Ag1 K2 S3 Sb1 (P213, no. 198); hybrid DFT (HSE06); computed band gap: 3.0 eV
wurtzite BeTe (P63mc); G0W0 with spin-orbit coupling; computed band gap: 3.1 eV; vs experiment: BeTe (F-43m): band gap 2.8 eV (indirect)
KSnSbO3 (P213); HSE06 with spin-orbit coupling; computed band gap: 2.5 eV
Li2HgAl2S5 (Cm); hybrid DFT (HSE06); computed band gap: 3.4 eV
LaPaO4 (lanthanum protactinium oxide) (R-3m, no. 166); hybrid DFT (HSE06); computed band gap: 5.0 eV
monoclinic NbO(PO4); hybrid DFT (HSE06); computed band gap: 4.1 eV
Ba1 K1 O6 Sn1 Ta1 (F-43m, no. 216); hybrid DFT (HSE06); computed band gap: 5.3 eV
Ac2 S7 Si2 (Pc, no. 7); hybrid DFT (HSE06); computed band gap: 3.6 eV
RhV4S8 (P-1); DFT (r2SCAN); computed band gap: 0.0 eV
tetragonal PrVO4 (I41/amd, no. 141); DFT (r2SCAN) (remark: 4f levels left out); computed band gap: 3.4 eV; vs experiment: band gap 3.06 eV (optical absorption)
Be5 Sb2 Te4 (I41/amd, no. 141); DD-RSH-CAM with spin-orbit coupling; computed band gap: 1.5 eV
Ba26MgO27 (barium magnesium oxide) (R3m, no. 160); r2SCAN0; computed band gap: 4.4 eV